We ran PBE+D3(BJ) on Ga2CaAs2 (R-3m) (uniaxial strain ∥ [11-20]: +2%) and found that its lowest zone-center optical phonon frequency (negative if imaginary) is 72.01 cm-1.

When hcp Ta (P6_3/mmc) is calculated with PET-MAD-S 1.6 (machine-learned potential), the lowest zone-center optical phonon frequency (negative if imaginary) is -50.42 cm-1.

When Cr2ZrN3 (I4/mmm) is calculated with DFT-PBEsol (remark: not the ground state), the lowest zone-center optical phonon frequency (negative if imaginary) is -234.8 cm-1.

We ran PET-OMat-S (machine-learned potential) on VW2Ti2N5 (I4mm) and found that its lowest zone-center optical phonon frequency (negative if imaginary) is -94.57 cm-1.

When rutile TiO2 (uniaxial strain ∥ [001]: -0.8%) is calculated with DFT-r2SCAN, the lowest zone-center optical phonon frequency (negative if imaginary) is 88.86 cm-1, the relative permittivity ε_r (electronic contribution, averaged over directions) is 6.953 and the long-wavelength index of refraction (isotropic average) is 2.637. When unstrained TiO2 (P42/mnm) is measured, the electronic permittivity is 6.34 (average over crystal directions). When unstrained TiO2 (rutile, P42/mnm) is measured, the refractive index is 2.903 (at 589 nm, higher of two principal indices).

We ran MACE-MPA-0 (machine-learned potential) on TlBPAs (R3m) (constrained to the InBPAs lattice) and found that its lowest zone-center optical phonon frequency (negative if imaginary) is 47.29 cm-1.

We ran MACE-MPA-0 (machine-learned potential) on W2SeO9 (Cmmm) and found that its lowest zone-center optical phonon frequency (negative if imaginary) is -264.1 cm-1.

When wurtzite CdS (+3% strain along the [11-20] axis, no transverse cell relaxation) is calculated with MACE-MPA-0+D3(BJ) (machine-learned potential), the lowest zone-center optical phonon frequency (negative if imaginary) is 37.31 cm-1.

We ran DFT-PBEsol on Zr2HfSiO8 (C2/m) and found that its lowest zone-center optical phonon frequency (negative if imaginary) is 35.39 cm-1, its relative permittivity ε_r (electronic contribution, averaged over directions) is 4.838 and its long-wavelength index of refraction (isotropic average) is 2.200.

We ran MACE-MPA-0 (machine-learned potential) on MgCdSe2 (R3m) and found that its lowest zone-center optical phonon frequency (negative if imaginary) is 45.17 cm-1.

We ran PET-OMAD-S (machine-learned potential) on AuAgCu2 (P4/mmm) and found that its lowest zone-center optical phonon frequency (negative if imaginary) is 101.1 cm-1.

We ran PET-OMAD-S (machine-learned potential) on GaY2N3 (P3m1) and found that its lowest zone-center optical phonon frequency (negative if imaginary) is 59.38 cm-1.

We ran PET-MAD-S 1.6 (machine-learned potential) on La3Ir8Ag (R3m) and found that its lowest zone-center optical phonon frequency (negative if imaginary) is 43.72 cm-1.

When GeSi2 (P3m1) is calculated with PET-OMat-S (machine-learned potential), the lowest zone-center optical phonon frequency (negative if imaginary) is 75.33 cm-1.

When PtNbSi (F-43m) is calculated with MACE-MPA-0 (machine-learned potential), the lowest zone-center optical phonon frequency (negative if imaginary) is 183.0 cm-1.

We ran MACE-MPA-0 (machine-learned potential) on SnTiPb2O6 (P4/mmm) and found that its lowest zone-center optical phonon frequency (negative if imaginary) is -166.2 cm-1.

We ran PET-OMAD-S (machine-learned potential) on ordered In0.5Ga0.5Se (I222) and found that its lowest zone-center optical phonon frequency (negative if imaginary) is -44.74 cm-1.

When CaNiO2 (R-3m) is calculated with rigid-ion Morse (force field) (remark: doubtful: it relaxed to a cell whose proportions differ from the given one's by over 8%), the lowest zone-center optical phonon frequency (negative if imaginary) is 150.7 cm-1.

We ran DFT-PBEsol on a two-dimensional crystal of ZrSeTe and found that its lowest zone-center optical phonon frequency (negative if imaginary) is 94.64 cm-1.

When marcasite-type OsAs2 is calculated with DFT-PBE, the lowest zone-center optical phonon frequency (negative if imaginary) is 127.8 cm-1.

We ran DFT-PBEsol on SnGe2S3 (Immm) and found that its lowest zone-center optical phonon frequency (negative if imaginary) is -101.0 cm-1.

We ran rVV10 on TiPBr (P-6m2) and found that its lowest zone-center optical phonon frequency (negative if imaginary) is 11.80 cm-1.

We ran DFT-PBEsol on ordered Sc0.5In0.5N (C2/m) (-1.5% biaxial strain parallel to (001)) and found that its lowest zone-center optical phonon frequency (negative if imaginary) is 133.7 cm-1.

When YSc2InN4 (I-4m2) is calculated with PET-OMat-S (machine-learned potential), the lowest zone-center optical phonon frequency (negative if imaginary) is 116.9 cm-1.

When GaZnAu (F-43m) is calculated with DFT (LDA), the lowest zone-center optical phonon frequency (negative if imaginary) is 151.0 cm-1.

We ran DFT-PBEsol on β-Si3N4 (-0.8% biaxial strain parallel to (10-10)) and found that its lowest zone-center optical phonon frequency (negative if imaginary) is 172.3 cm-1 and its relative permittivity ε_r (electronic contribution, averaged over directions) is 4.304. Measurements on unstrained Si3N4 (P63/m) find an electronic permittivity of 4.

When Nb3Ti2C2N3 (Amm2) is calculated with SevenNet-0 (machine-learned potential), the lowest zone-center optical phonon frequency (negative if imaginary) is 47.38 cm-1.

When SrTl (Pm-3m) (-1.2% biaxial strain in the (001) plane) is calculated with MACE-MPA-0 (machine-learned potential), the lowest zone-center optical phonon frequency (negative if imaginary) is 83.89 cm-1.

When Hg3SeTe2 (P-3m1) is calculated with PET-OMAD-S (machine-learned potential), the lowest zone-center optical phonon frequency (negative if imaginary) is -48.15 cm-1.

When HfSi (Cmmm) is calculated with DFT (LDA), the lowest zone-center optical phonon frequency (negative if imaginary) is 96.79 cm-1.

We ran DFT-PBE on WGeSi (I4mm) and found that its lowest zone-center optical phonon frequency (negative if imaginary) is 177.5 cm-1.

When MoOs2Al (Fm-3m) is calculated with DFT-PBEsol, the lowest zone-center optical phonon frequency (negative if imaginary) is 178.2 cm-1.